We ran SCAN on NWZr in #156 and found that its mean atomic volume is 13.9 Å3/atom.
When Al<sub>2</sub>N<sub>4</sub>ScY in #6 is calculated with GGA-PBE, the mean atomic volume is 13.5 Å3/atom.
In experiments on AuAl2 (Fm-3m) at ambient pressure, the volume is 18.00 Å³/atom (diffraction). We ran rSCAN on purple plague (AuAl<sub>2</sub>) (at a pressure of 3 GPa) and found that its mean atomic volume is 17.7 Å3/atom.
We ran GGA-PBEsol on FeSi-type ruthenium monosilicide (at a pressure of 4.5 GPa) and found that its mean atomic volume is 12.7 Å3/atom.
When Mg<sub>4</sub>O<sub>8</sub>SnZr in #10 is calculated with r²SCAN, the mean atomic volume is 11.3 Å3/atom.
When As<sub>2</sub>Ga<sub>3</sub>P in #156 (uniaxially strained by -1% along [1-100]) is calculated with MACE-MPA-0 (machine-learned potential), the mean atomic volume is 22.7 Å3/atom.
Experiment gives Fe (Fm-3m) a volume of 11.58 Å³/atom (diffraction). We ran LDA on iron in #225 (remark: doubtful) and found that its mean atomic volume is 9.6 Å3/atom.
We ran GGA-PBEsol on MoTi in #65 and found that its mean atomic volume is 15.4 Å3/atom.
When Hf2WSiC4 in P3m1 is calculated with r²SCAN, the mean atomic volume is 13.7 Å3/atom.
We ran r²SCAN on Hg<sub>3</sub>Sb in #47 and found that its mean atomic volume is 26.8 Å3/atom.
When Ag<sub>2</sub>In in #25 (ε<sub>biax</sub> = +2.4% in the (100) plane) is calculated with GGA-PBE, the mean atomic volume is 20.7 Å3/atom.
When Li<sub>2</sub>NbO<sub>6</sub>Ta in #5 is calculated with r²SCAN, the mean atomic volume is 12.0 Å3/atom.